According to PW91, ordered Ga0.75Al0.25As in P-4m2 has a computed direct gap Eg,dir of 0.671 eV. In experiments on Ga0.75Al0.25As (alloy, F-43m), the band gap is 1.81 eV (film, 300 K, direct, reflectivity).

At the PET-OMAD-S+D3(BJ) (machine-learned potential) level, In4SeS3 in P3m1 shows an elastic stiffness c44 of 12.70 GPa and a VRH Poisson's ratio of 0.294.

At the PBE+U level, Li2MnZrF8 in I-4 shows an atomic volume of 11 Å3/atom.

According to GGA-PBEsol, Hf2CAs in R-3m has an E_form of -1.0 eV per atom.

At the HSE06 hybrid DFT level, an isolated sheet of Bi2As2SeS3Te2 shows a computed direct gap Eg,dir of 1.262 eV.

According to PET-MAD-S 1.6 (machine-learned potential), Sn2Hf2SeS7 in P1 ((001) biaxial strain, ε = +1.5%) has an E(ε) − E(0) of 4.253 meV atom⁻¹ and a ⟨σ∥⟩ (tension positive) of 2.170 GPa.

According to GGA-PBE, Al2IrTi in I4/mmm has a ρ of 8.259 g/cm^3, an average nearest-neighbor distance of 2.681 Å, a cell parameter a of 4.486 Å, a lattice parameter c of 5.875 Å and an average Ir-site bond length (14 nearest neighbors) of 2.858 Å.

According to PBE+D3(BJ), SrRbBr2I in P4/mmm (remark: without LO-TO splitting) has a highest phonon wavenumber at q = 0 (without LO–TO splitting) of 180 cm-1.

According to HSE06@PBE, Ga3InSe2S2 in P3m1 (+2% axial strain along [11-20] at fixed cross-section) has a computed direct gap Eg,dir of 1.378 eV.

According to GGA-PBE, CdPbTe2 in C2/m ((001) biaxial strain, ε = -0.5%) has an atomic volume of 32 Å3/atom.

According to DFT-LDA, TaZrTe4 in P-3m1 (uniaxial strain ∥ [11-20]: +1.5%) has a density of states N(E) averaged over approximately EF ± 0.2 eV of 0.549 states/eV per atom, an E(ε) − E(0) of 1.505 meV atom⁻¹ and a σ_uniaxial (tensile > 0) of 1.312 GPa.

At the PET-MAD-S 1.6 (machine-learned potential) level, hexagonal LaCl3 in P63/m (-2.4% biaxial strain in the (0001) plane, other dimensions held) shows an E(ε) − E(0) of 6.782 meV atom⁻¹ and a ⟨σ∥⟩ (tension positive) of -1.770 GPa.

At the DFT-LDA level, Sb3AsSe3 in R3m (uniaxial strain ∥ [1-100]: -2.4%) shows an E(ε) − E(0) of 1.523 meV atom⁻¹ and a σ_uniaxial (tensile > 0) of -0.687 GPa.

According to GGA-PBEsol, LiFePO4 in Pnma (-1% biaxial strain in the (001) plane) has a cell parameter a of 10.13 Å, a lattice parameter b of 5.905 Å, a lattice parameter c of 4.712 Å, a ρ of 3.719 g/cm^3, an average nearest-neighbor distance of 1.691 Å and a distance from lithium to the closest atom in its first coordination shell of 2.066 Å. Experimentally, LiFePO4 (Pnma) has a = 10.336, b = 6.006, c = 4.693 Å (293 K, diffraction, on the paper's own axes). Experimentally, unstrained LiFePO4 (triphylite, Pnma) has a density of 3.6 g/cm³.

According to GGA-PBEsol, CdGeP2 (cadmium germanium phosphide) in R3m ((0001) biaxial strain, ε = +1.5%) (remark: doubtful) has a mean Fermi velocity ⟨vF⟩ of 3.527 10⁵ m/s.

According to GGA-PBE, ScY in P-6m2 (+2.4% biaxial (0001) strain at constant perpendicular cell length) has a lowest optical phonon frequency at Γ (imaginary shown as negative) of 112.9 cm-1.